| formula | symmetry | system | functional | remark | volume per atom [A^3/atom] | experimental value |
|---|---|---|---|---|---|---|
| barium calcium aluminum arsenide Ba2CaAl2As4 | C2/m | - | PET-OMAD-S (machine-learned potential) | - | 26.2 | - |
| Cu2AlGaTe4 | I-4 | - | PBEsol+U | - | 27.0 | - |
| Na2In2OSe3 | C2 | - | PBEsol | - | 25.3 | - |
| BaScGeF | P4/nmm | +2% biaxial strain parallel to (110) | SevenNet-0 (machine-learned potential) | - | 25.7 | - |
| Ti6SiSn2 | P-62m | - | PBEsol | - | 17.4 | - |
| potassium sodium zirconium chloride KNaZrCl6 | I-4 | - | MS-PBEl | doubtful: it relaxed to a cell whose proportions differ from the given one's by over 8% | 32.0 | - |
| AuAsO4 | C2/c | - | rVV10 | doubtful: it relaxed to a cell whose proportions differ from the given one's by over 8% | 15.3 | - |
| lanthanum gallium iron oxide La2GaFeO6 | R-3 | - | PBEsol | not the ground state | 11.8 | - |
| Au3Cu5 | Cmmm | -2.4% biaxial strain in the (001) plane | EAM (force field) | - | 13.4 | - |
| Hg3S2Se | Pmn21 | - | PBEsol | - | 26.5 | - |
| HgPb3S3Se | R3m | - | r2SCAN | - | 25.8 | - |
| Mg3ZnO4 | Pmmm | - | PET-OMAD-S (machine-learned potential) | - | 9.5 | - |
| KC2S2 | I4/mmm | - | r2SCAN+D3(BJ) | - | 23.6 | - |
| CdSnGeO5 | C2/c | - | r2SCAN+D3(BJ) | - | 12.6 | - |
| gold iridium sulfide AuIrS2 | R-3m | - | HSE06 | - | 19.2 | - |
| Co2RhNi3Cd6 | Immm | - | SevenNet-l3i5 (machine-learned potential) | - | 15.7 | - |
| GeC | P-6m2 | -3% biaxial strain parallel to (0001) | GFN1-xTB (tight binding) | - | 12.1 | - |
| zirconium titanium platinum silicide ZrTi2Pt3Si3 | P3m1 | +1% biaxial strain parallel to (0001) | PBEsol | - | 17.5 | - |
| AlN | P42/mnm | -2% biaxial strain in the (110) plane | r2SCAN | - | 10.5 | unstrained AlN (P63mc): volume 10.43 Å³/atom (diffraction) |
| Pd-Ag compound Pd2Ag3 | R-3m | - | r2SCAN | - | 16.2 | - |
| Mo-Pt-Ni compound Mo2PtNi | Pmm2 | - | BEEF-vdW | - | 14.5 | - |
| NiSbAs | P21/c | - | r2SCAN | - | 18.6 | - |
| WPt2Cu | P4/mmm | +1.5% biaxial strain in the (100) plane | PBEsol | - | 14.5 | - |
| Cr-Au compound CrAu3 | Pm-3m | - | HSE03 | not the ground state | 17.4 | - |
| SC16 GaAs | - | +2.25% biaxial strain parallel to (111) | PBEsol | - | 21.4 | unstrained GaAs (F-43m): volume 22.59 Å³/atom (diffraction) |
| Y-Zr-In-Al compound YZrInAl | P4mm | - | LDA | - | 21.5 | - |
| titanium silicide TiSi | P4/mmm | - | PET-OMAD-S (machine-learned potential) | - | 14.8 | - |
| hafnium tantalum niobium carbide HfTaNbC3 | P4mm | - | r2SCAN | - | 11.6 | - |
| Sn4SeTe3 | P4/mmm | - | PBEsol | - | 30.0 | - |
| tin arsenide SnAs3 | Pmm2 | - | r2SCAN | - | 23.3 | - |
| PtPd2Cu | Cmmm | - | PET-OMat-S (machine-learned potential) | - | 14.6 | - |
| CsRb2Au3Sb2 | R-3m | - | MS0 | - | 35.3 | - |